Within DFT-PBEsol, Li5GaO4 (P2/m) (remark: doubtful) is found to have an orientationally averaged effective hole mass (harmonic average) of 1.385 mₑ.

AgAl₃As₂Te₂ (P4̄m2) was studied in SCAN+rVV10, where its electron band mass equals 0.38 mₑ.

AlW₄ (I4/m) was studied in DFT (r2SCAN), where its atomic volume equals 15.6 Å3/atom.

Cs4SeTe (P4/mmm) was studied in DFT (r2SCAN) (remark: without LO-TO splitting), where its highest Γ-point phonon frequency equals 93 1/cm.

In₂TaAlB₈ (P6/mmm) was studied in rev-vdW-DF2, where its electronic DOS in a window of about ±0.4 eV centered on the Fermi energy equals 0.268 states/eV per atom.

Within WC, CdPb₂S₃ (Immm) (biaxially strained by -0.8% in the (001) plane) is found to have a strain energy per atom of 1.173 meV/atom and a mean in-plane stress σ∥ (positive = tensile) of -0.985 GPa.

Within DFT (r2SCAN), CuAl (Pm3̄m) (biaxially strained by +0.8% in the (001) plane) (remark: doubtful: the k-mesh, or the interpolation on it, may be too coarse) is found to have a strain energy per atom of -1.196 meV/atom and a mean in-plane stress σ∥ (positive = tensile) of -2.189 GPa.

Within optB88-vdW, CdPtSn₂O₆ (Cmmm) (at a pressure of 3 GPa) is found to have an electronic DOS in a window of about ±0.2 eV centered on the Fermi energy of 0.076 states/eV per atom.

Within optB88-vdW, CrIr5 (Cmmm) (on the lattice of CrCu5) is found to have an electronic DOS in a window of about ±0.2 eV centered on the Fermi energy of 0.764 states/eV per atom.

Within SevenNet-0 (machine-learned potential), CoIn₂Cu (P4/mmm) (remark: not the ground state) is found to have a GH of 18.32 GPa, a polycrystalline Young's modulus (Hill) of 52.13 GPa, a single-crystal elastic constant C11 of 123.0 GPa, a single-crystal elastic constant C12 of 108.5 GPa, a single-crystal elastic constant C13 of 104.6 GPa and a single-crystal elastic constant C33 of 125.6 GPa.

Ti₆Sn₂O (Fm3̄m) was studied in PBEsol+U, where its electronic DOS in a window of about ±0.2 eV centered on the Fermi energy equals 1.335 states/eV per atom.

Within r²SCAN+D3(BJ), Ti₃S₂Se₄ (P3m1) is found to have a heat of formation of -1.40 eV/atom.

HfSnO4 (Cmmm) (-4.5% biaxial strain in the (001) plane, other dimensions held) was studied in HSE06+BSE, where its index of refraction n at a wavelength of 589 nm accounting for electron-hole attraction equals 2.036.

Within hybrid DFT (HSE06), CoPtF₆ (R3̄) is found to have a lattice parameter a of 5.145 Å, a c of 13.63 Å, a density of 5.869 g/cc, a mean NN distance of 1.947 Å, a shortest bond length from Co to its first coordination sphere of 2.037 Å and a first-shell Co bond distance (max.) of 2.037 Å. Measurements on it find a = 5, c = 13.82 Å (LiSbF6 type, powder) and a density of 6.09 g/cm³ (LiSbF6 type, powder).

Within hybrid DFT (HSE06), SrCu₂O₂ (I4₁/amd) (uniaxial strain ∥ [110]: +1.6%) is found to have a calculated minimum direct band gap of 3.130 eV. In experiments on unstrained SrCu2O2 (I41/amd), the band gap is 3.3 eV.

Within MACE-MPA-0 (machine-learned potential), Au2SbTe (P-6m2) is found to have a single-crystal elastic constant C44 of 13.48 GPa, a Poisson's ratio (Voigt–Reuss–Hill average) of 0.435, a polycrystalline longitudinal elastic wave velocity vl of 3.130 km s⁻¹, a speed of sound (shear waves, polycrystal) of 1.058 km s⁻¹ and an elastic Debye temperature θD of 122.5 K.